crystal & symmetry & case & functional & result & observed \\
\hline
AgSbSe2 & R-3m & - & DFT-PBEsol & ⟨v$_{F}$⟩ 4.952 10⁵ m/s & - \\
Ti$_{2}$SrCaO$_{6}$ & P4/mmm & under 6 GPa & DFT-PBEsol & calculated direct band gap 2.156 eV & - \\
AlInCu$_{2}$Se$_{4}$ & P$\bar{3}$m1 & - & MACE-MPA-0 (machine-learned potential) & V/N 25 Å³ per atom & - \\
zinc metastannate (ZnSnO$_{3}$) & C2/m & uniaxially strained by +1.5% along [001] & DFT-PBE & V/N 13 Å³ per atom & - \\
cubic nickel chromite & - & uniaxially strained by -0.75% along [001] & DFT-PBEsol & density of states N(E) averaged over approximately E$_{F}$ ± 0.4 eV 0.515 states/eV per atom; spin polarization near the Fermi level 97.49 %; largest on-site spin moment 2.243 μ_B; strain energy per atom 0.146 meV/atom; axial stress under uniaxial loading (tensile positive) -0.668 GPa & unstrained NiCr2O4 (Fddd): ordered moment = 1.83 μB (for Ni, 2 K, neutron powder diffraction) \\
Hf$_{6}$C$_{5}$ & C2/m & (001) plane strained biaxially by +1.6% & DFT (LDA) & V/N 13 Å³ per atom & - \\
rock salt aluminum nitride & - & - & WC & bulk modulus B$_{0}$ 259 GPa & bulk modulus = 295 GPa (powder, diamond anvil cell equation of state) \\
NiIr$_{11}$ & P$\bar{6}$m2 & - & GFN1-xTB (tight binding) & lowest optical phonon frequency at Γ (imaginary shown as negative) 10.26 cm-1 & - \\
Ga7InAs8 & Pm & - & DFT-r2SCAN & m$_{h}$* (harmonic average over directions) 0.134 m₀ & - \\
AlGaN$_{2}$O$_{8}$ & C2 & - & DFT-PBE & a 6.234 Å; b-axis lattice constant 6.456 Å; length of lattice vector c 6.621 Å; ρ$_{calc}$ 3.150 g cm⁻³; nearest-neighbor distance averaged over all atoms 1.458 Å; conventional-cell β 90.56 deg & - \\
MoSiC2 & P63mc & - & PET-OMat-S (machine-learned potential) & V/N 12 Å³ per atom & - \\
ZrAl & P4/mmm & +0.8% uniaxial strain along [001] & DFT-r2SCAN & a 3.030 Å; length of lattice vector c 4.198 Å; ρ$_{calc}$ 5.094 g cm⁻³; nearest-neighbor distance averaged over all atoms 2.999 Å; smallest first-neighbour distance of zirconium 2.999 Å; longest Zr bond length in the first coordination shell 3.030 Å & unstrained ZrAl (Cmcm): density = 5.02 g/cm³ (X-ray density, Guinier X-ray diffraction) \\